With PBEsol+SOC, we obtain for Pd3Co2In2 in C2/m a net magnetic moment μ of 0.4 μB per atom. With DFT (r2SCAN), we obtain for BaSrTiSe4 in P21/m a formation energy per atom of -1.9 eV/atom. With HISS, we obtain for tetragonal ordered Ba₁.₅Ca₀.₅Ti₂O₅ in I4/mmm, tetragonal a theoretical electronic band gap of 0.0 eV. With M06-SX, we obtain for monoclinic Pb₆S₅Se in C2/m, monoclinic (+0.8% strain applied along the [100] axis) a theoretical electronic band gap of 0.9 eV. Calculations on tetragonal TiW₂Al₂ in P4/mbm, tetragonal with DFT-PBEsol yield an electronic density of states near the Fermi level (within about 0.2 eV) of 0.368 states/eV per atom, a Voigt–Reuss–Hill shear modulus of 118.2 GPa, a VRH Young's modulus of 294.2 GPa, an elastic stiffness constant C11 of 320.1 GPa, an elastic stiffness constant C12 of 116.0 GPa and an elastic stiffness constant C13 of 134.6 GPa. With rVV10, we obtain for Mn2GeI6 in C2/m a cell volume per atom of 35 Å³/atom. With DFT-PBEsol, we obtain for karrooite (MgTi₂O₅) ((010) biaxial strain, ε = +0.8%) a cell volume per atom of 11 Å³/atom. In experiments on unstrained MgTi2O5 (Cmcm), the volume is 11.37 Å³/atom (diffraction). Calculations on tetragonal KLaSn₂O₆ in I-42m, tetragonal ((001) biaxial strain, ε = -2%) with DFT (r2SCAN) yield a unit cell dimension a of 5.558 Å, a lattice parameter c of 8.390 Å, a theoretical density of 6.553 g cm⁻³, a ⟨d_NN⟩ of 2.151 Å, a d_min(O–first shell) of 2.027 Å and a longest O–X distance (X = first-shell neighbor) of 2.098 Å. With hybrid DFT (HSE06), we obtain for tetragonal TaNb₆ in I4/mmm, tetragonal ((001) biaxial strain, ε = +2.4%) a cell volume per atom of 18 Å³/atom. Calculations on tetragonal Cd₂PbS₃ in I4/mmm, tetragonal with vdW-DF-C09 (remark: doubtful: it includes the strain energy of another functional's geometry) yield a formation energy per atom of -0.7 eV/atom. Calculations on rhombohedral Ge₃Si₆C₅ in R3m, rhombohedral (external pressure of 2 GPa) with v2-sregTM yield an electronic density of states near the Fermi level (within about 0.4 eV) of 0.247 states/eV per atom. With DFT (r2SCAN), we obtain for double perovskite Ca₃WO₆ ((100)-plane biaxial strain: +1.5%, cell clamped out of plane) (remark: doubtful) a m_h* (harmonic average over directions) of 4.268 m_0. With optB88-vdW, we obtain for orthorhombic LiCuAg₃Zn₄ in Imm2, orthorhombic ((010)-plane biaxial strain: +1.5%, cell clamped out of plane) a theoretical electronic band gap of 0.0 eV. With DFT (r2SCAN), we obtain for rhombohedral PbMnC₂O₆ in R-3m, rhombohedral a maximum spin magnetic moment on a single atom of 4.550 μ_B. Calculations on stannite Cu2ZnSiS4 in I-42m (+1.6% biaxial strain in the (110) plane) with DFT (r2SCAN) yield a median ħω of optical transitions of 6.035 eV, a strain-induced change in total energy of 4.275 meV atom⁻¹ and an average in-plane stress (tensile positive) of 2.493 GPa. Calculations on tetragonal Sc₃CoPt₂ in P4/mmm, tetragonal (external pressure of 4 GPa) with DFT-PBEsol (remark: doubtful) yield a net magnetic moment μ of 0.1 μB per atom.